r²SCAN+rVV10 run on Pb2Sb2Te5 [P-3m1, no. 164] finished: cell volume per atom = 34 Å^3/atom
r²SCAN run on Ta9Nb18CuB36 [Imm2], no spin finished: cell volume per atom = 11 Å^3/atom
r²SCAN run on platinum oxide (Pt32O) [Pm-3m, no. 221], nonmagnetic calculation finished: cell volume per atom = 15 Å^3/atom
GGA-PBEsol run on Pr2CuGa3 [P3m1] finished: cell volume per atom = 21 Å^3/atom
r²SCAN run on scandium titanium nitride (Sc5TiN4) [C2/m, no. 12] finished: cell volume per atom = 13 Å^3/atom
r²SCAN run on CSiTa2 [P63/mmc, no. 194] finished: cell volume per atom = 14 Å^3/atom
r²SCAN+rVV10 run on calcium tin sulfide (CaSn3S4) [Pm, no. 6] finished: cell volume per atom = 24 Å^3/atom
r²SCAN run on GeO6Sn2 [P42/mnm, no. 136] finished: cell volume per atom = 11 Å^3/atom
r²SCAN+U run on Mg24Ni3O32PbZn4 [I4/mmm, no. 139] finished: cell volume per atom = 10 Å^3/atom
r²SCAN run on LaPdIn2 intermetallic [Cmcm, no. 63] finished: cell volume per atom = 24 Å^3/atom [measured: volume = 23.24 Å³/atom (diffraction)]
r²SCAN run on Fe4Al3Si [P4/mmm] finished: cell volume per atom = 12 Å^3/atom
r²SCAN+rVV10 run on AsCa3P [P21/c, no. 14] finished: cell volume per atom = 26 Å^3/atom
r²SCAN run on BeGeN2 [C222, no. 21] finished: cell volume per atom = 9 Å^3/atom
r²SCAN run on SmPt3Zn2 intermetallic [P6/mmm, no. 191] finished: cell volume per atom = 17 Å^3/atom
r²SCAN run on yttrium iron silicide (Y3Fe2Si3) [Cmcm, no. 63] finished: cell volume per atom = 19 Å^3/atom
r²SCAN run on Ti2NbSn [Fm-3m] finished: cell volume per atom = 18 Å^3/atom
r²SCAN run on La3Pt2Zn3 [Cmcm] finished: cell volume per atom = 24 Å^3/atom
r²SCAN+U+rVV10 run on CdI2-type GeI2 [P-3m1, no. 164] finished: cell volume per atom = 36 Å^3/atom [measured: GeI2 (P-6m2): volume = 32.94 Å³/atom (diffraction)]
r²SCAN run on SrAg4Al6 [P-6m2] finished: cell volume per atom = 19 Å^3/atom
r²SCAN run on titanium vanadium germanide (Ti4VGe3) [P-31m, no. 162] finished: cell volume per atom = 16 Å^3/atom
r²SCAN+rVV10 run on O6Si2Ti [C2/c, no. 15] finished: cell volume per atom = 12 Å^3/atom
r²SCAN+rVV10 run on barium praseodymium ruthenium oxide (Ba2PrRuO6) [C2/m, no. 12] finished: cell volume per atom = 15 Å^3/atom
r²SCAN+rVV10 run on ScNi4Zn intermetallic [F-43m, no. 216] finished: cell volume per atom = 12 Å^3/atom
r²SCAN+rVV10 run on indium selenide (In3Se2) [R-3m, no. 166] finished: cell volume per atom = 26 Å^3/atom
HSE run on sodium lanthanum titanium oxide (NaLaTiO4) [P4/nmm, no. 129] finished: cell volume per atom = 13 Å^3/atom
r²SCAN run on iron cobalt aluminum boride (Fe4CoAlB2) [I4/mcm, no. 140] finished: cell volume per atom = 10 Å^3/atom
r²SCAN0 run on thorium hafnium oxide (ThHf7O16) [Fm-3m, no. 225] finished: cell volume per atom = 11 Å^3/atom
r²SCAN run on hafnium titanium tantalum nitride (HfTi3TaN4) [Cm, no. 8] finished: cell volume per atom = 11 Å^3/atom
r²SCAN run on Ru4Rh3 intermetallic [P63/m, no. 176] finished: cell volume per atom = 14 Å^3/atom
r²SCAN run on beryllium scandium zirconium nitride (BeSc28Zr4N32) [P-43m, no. 215], nonmagnetic calculation finished: cell volume per atom = 11 Å^3/atom
r²SCAN run on La2Pt4In3 intermetallic [Cmce, no. 64] finished: cell volume per atom = 22 Å^3/atom
r²SCAN run on CaCu5-type Ir5Th finished: cell volume per atom = 18 Å^3/atom [measured: volume = 17.61 Å³/atom (diffraction)]